How well do first-principles methods describe Sr2InF7 (P21/c)?

Volume: calculated: r²SCAN 13.93 Å³/atom | measured: 13.81 Å³/atom (diffraction)